First-principles data

PBE run on Ag2Se (001) (P212121), 7.7 Å film finished: calculated E_g = 0.5 eV [expt.: bulk Ag2Se (P212121): band gap 0.15 eV]
PBE run on Ga4Al2As5Sb (P3m1), Te substituting for As (site 2 of 5), 1 in 15 (remark: doubtful) finished: substitution energy E_sub = 0.8 eV
PBE+D3(BJ) run on 3C-SiC (F-43m), (110) surface, 10.8 Å film, hydrogen-capped finished: valence band maximum below the vacuum level = 5.1 eV
PBEsol run on RuNiGe2 (100) (P21), 9.4 Å film finished: calculated E_g = 0.0 eV